Computed values

Calculations on δ′-NbN (-2.4% (0001) biaxial strain) with r2SCAN meta-GGA yield a volume of 10.3 Å³ per atom. Measurements on unstrained NbN (P63/mmc) find a volume of 10.55 Å³/atom (diffraction). Calculations on the zirconium tungsten aluminum carbide ZrWAlC (P-6m2) with revPBE yield a volume of 15.3 Å³ per atom. With SevenNet-0 (machine-learned potential), we obtain for Hf3MoN4 (P-6m2) a volume of 11.3 Å³ per atom. With DFT (PBE), we obtain for B1 In1 P2 (R3m) a volume of 18.5 Å³ per atom. Calculations on antifluorite Be2C (+0.8% (001) biaxial strain) with PET-OMAD-S (machine-learned potential) yield a volume of 6.8 Å³ per atom. As measured, unstrained Be2C (Fm-3m) has a volume of 6.77 Å³/atom (diffraction). With GFN1-xTB (tight binding), we obtain for fcc Ir (Fm-3m) (+3% biaxial strain in the (001) plane) a volume of 15.8 Å³ per atom. In the lab, unstrained Ir (Fm-3m) shows a volume of 14.15 Å³/atom (diffraction). With DFT (PBEsol), we obtain for the calcium zinc arsenide Ca2ZnAs2 (I4/mmm) a volume of 27.2 Å³ per atom. With DFT (PBE), we obtain for hexagonal diamond Si (P63/mmc) (+3% (10-10) biaxial strain) a volume of 21.5 Å³ per atom. When unstrained Si (Fd-3m) is measured, the volume is 20.02 Å³/atom (298 K, diffraction). With DFT (PBEsol), we obtain for the indium gallium nitride InGa2N3 (I-4m2) a volume of 12.7 Å³ per atom. Calculations on B3N2As (I-4m2) (-0.8% biaxial strain in the (001) plane) with PET-MAD-S 1.6 (machine-learned potential) yield a volume of 8.0 Å³ per atom. Calculations on LiAlSi (F-43m) with MS2 yield a volume of 17.2 Å³ per atom. In experiments on it, the volume is 17.38 Å³/atom (diffraction). Calculations on 3R-AgInO2 (under an applied pressure of 16 GPa) with DFT (PBEsol) yield a volume of 13.1 Å³ per atom. In the lab, AgInO2 (R-3m) at ambient pressure shows a volume of 14.63 Å³/atom (diffraction). With PET-OMAD-S (machine-learned potential), we obtain for delafossite CuAlO2 (R-3m) a volume of 9.9 Å³ per atom. When it is measured, the volume is 10.04 Å³/atom (diffraction). Calculations on CdO (Fm-3m) with r2SCAN meta-GGA yield a volume of 13.2 Å³ per atom. Measurements on it find a volume of 12.94 Å³/atom (diffraction). Calculations on the gallium aluminum phosphide Ga2AlP3 (I-4m2) with DFT (PBEsol) yield a volume of 20.2 Å³ per atom. Calculations on Sc3Pt2Au intermetallic (P-3m1) with AM05 yield a volume of 17.8 Å³ per atom. With PET-OMAD-S+D3(BJ) (machine-learned potential), we obtain for antiperovskite Sr3NSb (Pm-3m) a volume of 25.8 Å³ per atom. Calculations on the zinc telluride ZnTe (+3% uniaxial deformation along [111]) with bond-order (force field) yield a volume of 27.7 Å³ per atom. As measured, unstrained ZnTe (F-43m) has a volume of 28.22 Å³/atom (diffraction). With LAK, we obtain for Al3AsSb2 (P3m1) (+3% uniaxial strain along [0001]) a volume of 28.8 Å³ per atom. Calculations on CdCl2-type CdBr2 (under an applied pressure of 4 GPa) with PET-OMAD-S+D3(BJ) (machine-learned potential) yield a volume of 24.1 Å³ per atom. Calculations on In2Sn intermetallic (Fm-3m) with DFT (PBEsol) yield a volume of 30.0 Å³ per atom. With PET-MAD-S 1.6 (machine-learned potential), we obtain for zinc-blende ZnSe (F-43m) a volume of 22.7 Å³ per atom. Experimentally, it has a volume of 22.76 Å³/atom (diffraction). Calculations on the lead mercury oxide PbHgO2 (R-3m) with DFT-LDA yield a volume of 19.5 Å³ per atom. With PET-OMAD-S (machine-learned potential), we obtain for CrB-type CaSi (Cmcm) a volume of 23.0 Å³ per atom. Experimentally, it has a volume of 24.22 Å³/atom (diffraction). With PET-OMAD-S (machine-learned potential), we obtain for the magnesium zinc oxide MgZnO2 (R-3m) (+1.6% uniaxial deformation along [1-100]) a volume of 9.6 Å³ per atom. With DFT (PBEsol), we obtain for cubic CsK2Sb (under an applied pressure of 3 GPa) a volume of 33.6 Å³ per atom. With PBE+D2, we obtain for the magnesium oxide MgO (under an applied pressure of 1.5 GPa) a volume of 9.2 Å³ per atom. As measured, MgO (Fm-3m) at ambient pressure has a volume of 9.31 Å³/atom (296 K, diffraction). With PBE+D3(BJ), we obtain for zinc-blende BAs a volume of 13.6 Å³ per atom. Experimentally, BAs (F-43m) has a volume of 13.63 Å³/atom (diffraction). With PET-OMat-S (machine-learned potential), we obtain for layered LiCoO2 (R-3m) a volume of 8.1 Å³ per atom. Experiment gives it a volume of 8.04 Å³/atom (298 K, diffraction). With PET-OMAD-S (machine-learned potential), we obtain for the cadmium mercury sulfide Cd2HgS3 (Imm2) a volume of 24.9 Å³ per atom. Calculations on the scandium indium nitride ScInN2 (P-4m2) (+0.5% (001) biaxial strain) with rSCAN yield a volume of 15.1 Å³ per atom. With DFT (PBEsol), we obtain for clausthalite (PbSe) a volume of 28.3 Å³ per atom. In the lab, PbSe (Fm-3m) shows a volume of 28.71 Å³/atom (diffraction).